Simulation summary

When yttrium lutetium oxide (YLuO3) (R3c) (under uniaxial strain of -0.75% in the [11-20] direction) is calculated with PBEsol, the me* is 0.44 m_0.

When Ga2S2Te (I4_1md) is calculated with TPSS (remark: doubtful), the hole effective mass (harmonic mean over directions) is 1.772 m_0.

When TiFe (Pm-3m) is calculated with MACE-MPA-0 (machine-learned potential), the shear modulus (VRH average) is 102.5 GPa, the Hill Young's modulus EH is 257.3 GPa, the C11 is 341.0 GPa, the C12 is 92.04 GPa and the C44 is 89.99 GPa. As measured, it has a C11 of 310 GPa (B2 (CsCl type), ultrasonic resonance and velocity), a C12 of 86 GPa (B2 (CsCl type), ultrasonic resonance and velocity) and a C44 of 74.9 GPa (B2 (CsCl type), ultrasonic resonance and velocity).

When TaSbO5 (I4mm) (at a pressure of 4.5 GPa) is calculated with HSE06@PBE, the theoretical bandgap energy is 3.9 eV.

We ran PBE on titanium germanide (TiGe) (P6_3/mmc) and found that its D_calc is 4.610 g/cm³, its mean nearest-neighbour distance is 2.533 Å, its a is 4.448 Å, its c lattice constant is 5.065 Å and its average distance from the Ti site to its 4 nearest neighbors is 2.550 Å. In the lab, TiGe (orthorhombic, Pmm2) shows a density of 5.86 g/cm³.

We ran optB88-vdW on barium rhodium vanadium oxide (Ba3RhVO7) (I4mm) and found that its N(E) within ~0.4 eV of EF is 0.322 states/eV per atom and its max. atomic spin moment ms is 0.000 μB.

We ran optB88-vdW on tungsten titanium telluride (WTiTe4) (P-6m2) and found that its V/N is 28 Å³/atom.

When manganous sulfide (R-3m) (-2.4% (0001) biaxial strain) is calculated with SevenNet-0 (machine-learned potential), the strain energy per atom is 6.963 meV/atom and the average in-plane stress (tensile positive) is -2.863 GPa.

We ran r2SCANh on hafnium zirconium titanium oxide (Hf2ZrTiO8) (P-4m2) (at a pressure of 1.5 GPa) and found that its theoretical bandgap energy is 3.5 eV.

When CoNi3Si4 (Pm) is calculated with PET-OMat-S (machine-learned potential), the V/N is 12 Å³/atom.

When PbSnZr2O6 (R3m) is calculated with SevenNet-0 (machine-learned potential), the bulk modulus B0 is 102 GPa.

We ran WC on rutile niobium(IV) oxide and found that its N(E) within ~0.2 eV of EF is 0.518 states/eV per atom.

We ran r2SCAN on Ti2Hf2CN3 (Cm) (+0.8% (001) biaxial strain) and found that its V/N is 11 Å³/atom.

When Ge3Si3N8 (P3) ((11-20)-plane biaxial strain: +3%, cell clamped out of plane) is calculated with PBEsol, the mean nearest-neighbour distance is 1.797 Å, the shortest Si nearest-neighbour distance is 1.762 Å and the longest Si bond length in the first coordination shell is 1.802 Å.

When Na2KSbBr6 (P4/m) is calculated with PBE, the me* is 0.19 m_0.

When MgZn2-type Cd2Ca is calculated with PBEsol, the C33 is 104.5 GPa, the C44 is 27.17 GPa, the VRH Poisson's ratio is 0.246, the polycrystalline longitudinal elastic wave velocity vl is 3.798 km/s, the polycrystalline transverse sound velocity is 2.203 km/s and the elastic-constant Debye temperature TD is 251.9 K.